Computed values

Crystal	Symmetry	System	Theory	Remark	Result	experiment
LaRu3Si2	P6/mmm	P6/mmm starting geometry	PBEsol	-	lattice constant a 5.607 Å; lattice constant c 3.609 Å; density 8.419 g/cm³; mean distance to the nearest neighbour 2.560 Å; shortest distance from Ru to another atom 2.424 Å	a = 5.676, c = 3.558 Å (powder XRD at room temperature)
β-Zn2V2O7	-	under 3 GPa pressure	PBEsol	-	calculated band gap 2.0 eV	-
Co3CuBi8	R-3	-	PBE	-	net magnetic moment 0.0 μB per atom	-
NbTe2	-	atomically thin sheet	PBE	-	work function 5.0 eV	-
InGa3Al2N6	P3m1	-2.25% (0001) biaxial strain, out-of-plane dimension fixed	PBEsol	-	mean electron effective mass 0.23 electron masses	-
WC-type ZrTe	-	(0001) biaxial strain, ε = +1.5%	PBE	-	lattice constant a 3.842 Å; lattice constant c 3.831 Å; density 7.420 g/cm³; mean distance to the nearest neighbour 2.931 Å; shortest distance from Zr to its first shell of neighbours 2.931 Å; longest distance from Zr to its first shell of neighbours 2.931 Å	unstrained ZrTe (P-6m2): a = 3.76, c = 3.86 Å (powder)
ThZn4C4	I4/m	-	r2SCAN	-	density of states within about 0.2 eV of the Fermi level 0.743 states/eV per atom	-
ordered Ge0.3Si0.7	Imm2	(001) biaxial strain, ε = +1.5%	PET-OMAD-S (machine-learned potential)	-	energy relative to the unstrained cell 3.718 meV/atom; mean in-plane stress, positive in tension 1.879 GPa	-
Mo2Re2ZnAl	Cm	(100) biaxial strain, ε = +1.2%	PBE	-	density of states within about 0.2 eV of the Fermi level 0.577 states/eV per atom; energy relative to the unstrained cell 4.167 meV/atom; mean in-plane stress, positive in tension 3.543 GPa	-
MgCd2Zn2O5	R3m	-	MACE-MPA-0 (machine-learned potential)	-	bulk modulus 103 GPa	-
FeTaO4	C2/m	-	r2SCAN	-	density 6.489 g/cm³; mean distance to the nearest neighbour 1.908 Å; lattice constant a 12.58 Å; lattice constant b 3.849 Å; lattice constant c 6.664 Å; β of the conventional cell 107.4 °	-
Ga2Se2Te	R3m	-	rev-vdW-DF2	doubtful: it includes the strain energy of another functional's geometry	formation energy -0.3 eV per atom	-
Ag2PdSn	Pm	-	PBE	-	mean distance from the Pd site to its first shell of neighbours 2.928 Å	-
TiMo2	Fmmm	+1.5% biaxial strain in the (010) plane	PBEsol	-	density of states within about 0.2 eV of the Fermi level 1.072 states/eV per atom; mean Fermi velocity 4.491 10⁵ m/s; energy relative to the unstrained cell 6.499 meV/atom; mean in-plane stress, positive in tension 4.698 GPa	-
LuVIn	Fmm2	(010) biaxial strain, ε = -0.75%	PBEsol	-	longest distance from Lu to its first shell of neighbours 3.565 Å; strain normal to the (010) plane 0.442 %	-
YV2CoH6	Amm2	-	LDA	-	formation energy -0.3 eV per atom	-